crystal & space group & case & functional & remark & result & measured \\
\hline
CaMgSe2 & R-3m & - & LDA & - & computed band gap 2.1 eV & - \\
YPd & No. 63 & - & PBEsol & - & lowest optical phonon at the zone centre (negative if imaginary) 93.60 cm⁻¹ & - \\
Ra$_{2}$Cu$_{4}$AsP$_{3}$ & No. 38 & - & r2SCAN+rVV10 & - & density of states within about 0.2 eV of the Fermi level 0.521 states/eV per atom & - \\
PbCd$_{2}$SeTe$_{2}$ & No. 8 & - & r2SCAN & without LO-TO splitting & highest zone-center phonon frequency 180 cm⁻¹ & - \\
Al3N2As & P3m1 & - & PBEsol & - & lowest optical phonon at the zone centre (negative if imaginary) 85.53 cm⁻¹ & - \\
KHBrI & No. 1 & - & r2SCAN & - & mean electronic relative permittivity 2.585; long-wavelength refractive index (mean over directions) 1.608 & - \\
LiO & P42/mnm & - & SCAN & - & computed smallest direct gap 4.380 eV & LiO (P63/mmc): optical gap 3.0 eV (powder, 295 K, UV/Vis diffuse reflectance) \\
LiO$_{2}$Cl & No. 63 & at 1 GPa & HSE06+D3 & - & lattice constant a 5.131 Å; lattice constant b 6.910 Å; lattice constant c 5.985 Å; density 2.328 g/cm³; mean distance to the nearest neighbour 1.653 Å; shortest distance from O to its first shell of neighbours 1.542 Å & - \\
Ga$_{6}$P$_{3}$SbAs$_{2}$ & No. 8 & - & HSEsol & - & computed band gap 1.0 eV & - \\
SrInGeH & P3m1 & - & r2SCAN+rVV10 & - & computed band gap 0.8 eV & - \\
CaLaIr2 & Fm-3m & - & HSE06 & - & lowest optical phonon at the zone centre (negative if imaginary) 84.46 cm⁻¹ & - \\
Ca$_{4}$Sc$_{6}$O$_{13}$ & No. 217 & - & rigid-ion Morse (force field) & - & volume 19 Å³ per atom & - \\
ScInCaSe3 & Cmcm & - & PBEsol & - & hole mass (harmonic mean over directions) 0.673 m_e & - \\
SrGa4O7 & C2/c & +1.5% uniaxial strain along [010] & r2SCAN & - & computed band gap 3.1 eV & - \\
Bi$_{2}$O$_{2}$S & No. 58 & +0.5% uniaxial strain along [001] & PET-MAD-S 1.6 (machine-learned potential) & - & lowest optical phonon at the zone centre (negative if imaginary) 14.85 cm⁻¹ & - \\
MgIr$_{3}$ & No. 44 & at 12 GPa & PBEsol & - & density of states within about 0.2 eV of the Fermi level 0.435 states/eV per atom; mean Fermi velocity 5.857 10⁵ m/s & - \\
Al4PAs2Sb & I-42m & - & r2SCAN+SOC & - & volume 24 Å³ per atom & - \\
NiAlP & No. 216 & - & LDA & - & bulk modulus 157 GPa & - \\
TiTaGaC & No. 164 & +1.5% biaxial strain in the (0001) plane & HISS & - & density of states within about 0.2 eV of the Fermi level 0.245 states/eV per atom; energy relative to the unstrained cell 8.405 meV/atom; mean in-plane stress, positive in tension 6.169 GPa & - \\
WPd$_{2}$ & No. 71 & +3% biaxial strain in the (001) plane & EAM (force field) & - & lowest optical phonon at the zone centre (negative if imaginary) 68.57 cm⁻¹ & - \\
NbP2 & C2/m & +1% biaxial strain in the (001) plane, other dimensions held & HSEsol & - & energy relative to the unstrained cell 4.218 meV/atom; mean in-plane stress, positive in tension 4.262 GPa & - \\
TiMo$_{3}$N$_{4}$ & No. 164 & - & MACE-MPA-0 (machine-learned potential) & - & bulk modulus 395 GPa & - \\
MgScInSi & Pmmm & - & PBEsol & - & density of states within about 0.2 eV of the Fermi level 0.481 states/eV per atom; mean Fermi velocity 5.837 10⁵ m/s; shear modulus (Hill average) 36.93 GPa; Young's modulus (Hill average) 94.56 GPa; Drude plasma energy (mean over directions) 5.916 eV; resistivity times mean free path, ρλ (mean over directions) 10.66 10⁻¹⁶ Ω m² & - \\
Mg$_{2}$HgZnTe$_{4}$ & No. 25 & - & LDA & - & volume 31 Å³ per atom & - \\